compound & space group & method & remark & result & observed \\
\hline
LaYMg14 & #38 & r2SCAN meta-GGA & - & average Bader charge of La -0.02 e; average Bader charge of Y 0.70 e; average Bader charge of Mg -0.05 e & - \\
Ag2TeS3 & C2/c & r2SCAN meta-GGA & - & V/N 20.6 Å³ per atom & Ag2TeS3 (Cc): volume = 22.90 Å³/atom (diffraction) \\
Ta3CrB8 & #191 & r2SCAN meta-GGA & - & dNN(B–B) 1.77 angstrom; Cr–B nearest-neighbor distance 2.33 angstrom; Ta–B nearest-neighbor distance 2.41 angstrom & - \\
KTa2Te4 & #12 & r2SCAN+rVV10 & - & mean Bader basin volume V_Bader of K 23.1 Å³; mean Bader basin volume V_Bader of Ta 16.0 Å³; mean Bader basin volume V_Bader of Te 37.7 Å³ & - \\
Sr2EuTl3 & #123 & r2SCAN meta-GGA & - & heat of formation -0.52 eV per atom & - \\
YV6Sn2Ge4 & #191 & r2SCAN meta-GGA & - & unscreened free-carrier plasma energy ħω_p 2.28 eV; lowest plasmon excitation energy 17.89 eV; solar absorptance αs (opaque) 46 %; visible light transmittance of a 10 nm film 26 %; hyperbolic window width 0.00 eV; interband ε2 averaged over 800–2500 nm 38 & - \\
TiFe4Al8 & I4/mmm & r2SCAN meta-GGA & metallic, and in good metals electrons carry most of the heat & Pugh's ductility index (B/G) 1.39; longitudinal wave speed cL 7.40 km/s; sound velocity vT (shear mode) 4.49 km/s; vm 4.96 km/s; ΘD 615 K; κph,min 1.6 W/(m K) & - \\
V3CrMn & Cmcm & r2SCAN meta-GGA & - & magnetisation μ0M 0.037 T; spin polarization P at the Fermi energy -33 % & - \\